DFT-PBEsol predicts that a Se-for-I substitution (site 2 of 2) in Na5BrI4 (#139) (1/12 substitution) has a total spin magnetic moment of the cell of 1 μ_B and a largest single-site spin moment (m_max) of 0.618 μ_B.
PET-OMAD-S (machine-learned potential) gives K3RbAuBr2Cl (#6) an E_form of -1.41 eV/atom.
SCAN+rVV10 gives a neutral Cu interstitial in HgZn7S4Te4 (P3m1) (48-atom cell, from the pure elements) (remark: doubtful: it includes the strain energy of another functional's geometry) a formation energy of 0.93 eV.
DFT-HSE06 gives Mg2Zn3O5 (#5) a V/N of 11.9 Å³ per atom.
rVV10 gives a Bi-for-Se substitution (site 2 of 3) in Ta2PdSe6 (#12) (1/18 substitution) a substitution energy E_sub of 1.80 eV.
HISS predicts that the (001) face of Au8CuIn2 (#71) (11.8-Å-thick slab) has a calculated energy gap of 0.00 eV.
DFT-HSE06 gives a neutral Sc monovacancy (next to 2 B, 2 Br and 2 Cl) in Sc4BBrCl4 (#12) (relative to the pure elements, supercell of 30 atoms) (remark: doubtful: it includes the strain energy of another functional's geometry) a formation energy of 2.60 eV.
DFT-r2SCAN predicts that SnZrS3 (#62) has a lattice constant a of 9.468 angstrom, a unit cell dimension b of 3.744 angstrom and a unit-cell edge length c of 14.09 angstrom. In experiments on it, a = 9.188, b = 3.717, c = 13.839 Å (295 K, diffraction, on the paper's own axes).
MACE-MPA-0 (machine-learned potential) predicts that ScNi3Ga2 (P63/mmc) has an elastic stiffness coefficient c44 of 52.21 GPa, a Poisson's ratio (Voigt–Reuss–Hill average) of 0.307, an isotropic aggregate V_P of 5.317 km/s, a transverse elastic wave velocity in the polycrystal of 2.805 km/s and a Debye temperature derived from elastic moduli of 389.5 K.
BLYP predicts that the (110) face of RhCo (#141) (10.2-Å-thick slab) has a vacuum work function of 3.95 eV.
DFT-r2SCAN gives the (001) face of YNiIn2 (#63) (7.3-Å-thick slab) a mean nearest-neighbor separation of 2.683 angstrom, a distance between the top and bottom atomic planes of the slab of 6.479 angstrom and a shortest interatomic contact of 2.608 angstrom.
BLYP predicts that Sr3NbTi2O9 (#65) has a DOS within ~0.4 eV of E_F of 0.189 states/eV per atom.
r2SCAN+SOC predicts that Ta7Mo (#123) has a DOS within ~0.4 eV of E_F of 1.178 states/eV per atom.
DFT-r2SCAN predicts that Ag4Al3GaTe8 (#1) has a hole effective mass (harmonic mean over directions) of 0.771 m₀ and an alloy formation enthalpy from the P21/c parent compounds AgGaTe2 and AgAlTe2 of 0.659 meV per atom.
PBEsol+DMFT predicts that the (010) face of La3Mn2N5 (#71) (5.6-Å-thick slab) (remark: not the ground state) has a max. long-lived d moment (PM state) of 3.274 μ_B and a max. instantaneous d moment of 3.497 μ_B.
SOGGA predicts that a La-for-Ba substitution in BaAu3Si (#12) (1/6 substitution) has a DOS within ~0.4 eV of E_F of 0.440 states/eV per atom.
TPSS predicts that Sr2Pd2Si3Ge3 (#5) has a DOS within ~0.4 eV of E_F of 0.342 states/eV per atom.
LAK gives a neutral La monovacancy in LaYO3 (#187) (relative to the pure elements, supercell of 30 atoms) (remark: doubtful: it includes the strain energy of another functional's geometry) a formation energy of 11.09 eV.
optB88-vdW predicts that ScRh2Ni (#123) has a DOS within ~0.4 eV of E_F of 1.067 states/eV per atom.
DFT-PBEsol predicts that a Sn-for-Pt substitution (next to 6 Te) in Pt2Te3 (#166) (1/16 substitution) has a DOS within ~0.4 eV of E_F of 0.347 states/eV per atom.
MACE-MPA-0 (machine-learned potential) gives the (110) face of TiMnIrZn (#216) (8.5-Å-thick slab) a surface energy of 1.83 J/m^2.
DFT-HSE06 predicts that Rh8Co (#139) (remark: not the ground state) has a calculated energy gap of 0.00 eV.
DFT-PBEsol gives a Nb-for-Zr substitution in YSc2ZrSb2 (#107) (1/5 substitution) a DOS within ~0.4 eV of E_F of 1.028 states/eV per atom.
MACE-MPA-0 (machine-learned potential) gives a neutral Sb-on-As antisite (site 1 of 2) in Ga6P3As2Sb (Pm) (24-atom cell, from the pure elements) a formation energy of 0.53 eV.